HSE06@PBE predicts that Ag2PdP2O7 (C2/c) (+1% biaxial strain in the (010) plane) has a calculated smallest direct gap of 3.154 eV.
PBE+D3(BJ) gives chalcopyrite CuGaSe2 (I-42d) (+1.2% biaxial strain in the (001) plane) (remark: doubtful: the gap is so narrow that the bands may be crossed or inverted) a calculated smallest direct gap of 0.045 eV. Experiment gives unstrained CuGaSe2 (chalcopyrite, I-42d) a band gap of 1.63 eV (298 K).
PBE0@PBE gives ZrHf₃S₆Se₂ (Cm) a calculated smallest direct gap of 1.998 eV.
HSE06 predicts that SnSi5C6 (Cm) (-3.6% biaxial strain in the (001) plane, other dimensions held) has a calculated smallest direct gap of 3.576 eV.
PBEsol predicts that Al₄Sb₃P (P4̄3m) (+1% uniaxial strain along [111]) has a calculated smallest direct gap of 0.843 eV.
PBE+D3 gives InCsOS (Pmm2) (at 1.5 GPa) a calculated smallest direct gap of 0.485 eV.
HSE06@PBE predicts that CdZn3O4 (Cm) (+1.5% biaxial strain in the (001) plane) has a calculated smallest direct gap of 1.850 eV. In experiments on CdZn3O4 (alloy, P63mc), the band gap is 2.46 eV (film, near-band-edge luminescence).
PBE+D3 predicts that 2H-tin disulfide (-1.6% biaxial strain in the (0001) plane) has a calculated smallest direct gap of 1.839 eV. Experimentally, unstrained SnS2 (P-3m1) has a smallest direct gap of 2.88 eV (optical measurement).
PBE gives gamma-TeO2 (P212121) (+0.8% uniaxial strain along [100]) a calculated smallest direct gap of 3.124 eV. Measurements on unstrained TeO2 (alpha-TeO2 (paratellurite), P41212) find a smallest direct gap of 3.79 eV (powder, diffuse reflectance spectroscopy).
HSE06@PBE predicts that NbTaLi₂O₆ (R3̄) (+1.5% uniaxial strain along [0001], other dimensions held) has a calculated smallest direct gap of 4.799 eV.
r2SCAN predicts that Ga4PSb3 (P-43m) has a calculated smallest direct gap of 0.480 eV.
PBE0@PBE predicts that CdPb₂I₆ (P3m1) has a calculated smallest direct gap of 3.496 eV.
PBEsol gives Hf₂CaBaO₆ (Fm3̄m) a calculated smallest direct gap of 3.562 eV.
HSE03 gives AlInP₂ (R3m) (-2.4% uniaxial strain along [11-20]) a calculated smallest direct gap of 1.964 eV. When Al0.5In0.5P (alloy, F-43m) is measured, the smallest direct gap is 2.61 eV (film, 6e+17 carriers per cm³, p-type cladding layer in laser structure, photoreflectance).
HSE06 predicts that a freestanding sheet of SnGeO₄ (+1.6% uniaxial strain along a shortest lattice vector, other dimensions held) has a calculated smallest direct gap of 4.713 eV.
r2SCAN predicts that Ti₂AlKO₆ (P4/mmm) (on the lattice of KScTi2O6) has a calculated smallest direct gap of 1.750 eV.
PBE0 predicts that KIF₂ (R3̄m) has a calculated smallest direct gap of 4.910 eV.
revPBE predicts that wurtzite SiGe (P6₃mc) (+3% biaxial strain in the (0001) plane, other dimensions held) (remark: doubtful: the gap is so narrow that the bands may be crossed or inverted) has a calculated smallest direct gap of 0.080 eV.
HSE06 predicts that Hf₃Si₃N₈ (P31c) has a calculated smallest direct gap of 3.754 eV.
HSE06@PBE predicts that Al₃GaIn₂N₆ (Cm) (+0.75% biaxial strain in the (001) plane) has a calculated smallest direct gap of 2.524 eV.
GW (G0W0@PBE) gives P-gold(I) bromide a calculated smallest direct gap of 2.592 eV.
HSE03 gives Ti₂CaSrO₆ (P4mm) (on the lattice of SrPbTi2O6) a calculated smallest direct gap of 3.711 eV.
HSE06@PBE predicts that GeSiO4 (P21/c) has a calculated smallest direct gap of 5.101 eV.
LDA predicts that Hf₃S₅Se (P3m1) has a calculated smallest direct gap of 1.202 eV. In experiments on Hf3S5Se (alloy, P-3m1), the band gap is 1.73 eV (300 K, optical absorption edge).
HSE06 predicts that LiInPCl (R3m) has a calculated smallest direct gap of 2.290 eV.
PBE+D3 gives AlGaSb₂ (R3m) (+0.5% biaxial strain in the (0001) plane) a calculated smallest direct gap of 0.178 eV.
PBE0 predicts that a freestanding sheet of GeBiInTe₄ (-0.5% biaxial strain in its plane) has a calculated smallest direct gap of 1.687 eV.
GFN1-xTB (tight binding) gives AlB5As6 (Pm) (+1% biaxial strain in the (100) plane) a calculated smallest direct gap of 0.320 eV.
HSE06 predicts that NbGaC₂ (P6₃mc) has a calculated smallest direct gap of 1.170 eV.
HSE06+D4 gives low cristobalite (silica) (at 1.5 GPa) a calculated smallest direct gap of 7.563 eV. In experiments on SiO2 (P42/mnm) at ambient pressure, the optical gap is 8.75 eV (single crystal, 290 K, optical absorption threshold).
HSE06 gives CdZn3Te4 (Pm) a calculated smallest direct gap of 2.002 eV.
PBE0 predicts that GaInPSb (R3m) (+1.5% biaxial strain in the (0001) plane) has a calculated smallest direct gap of 1.250 eV.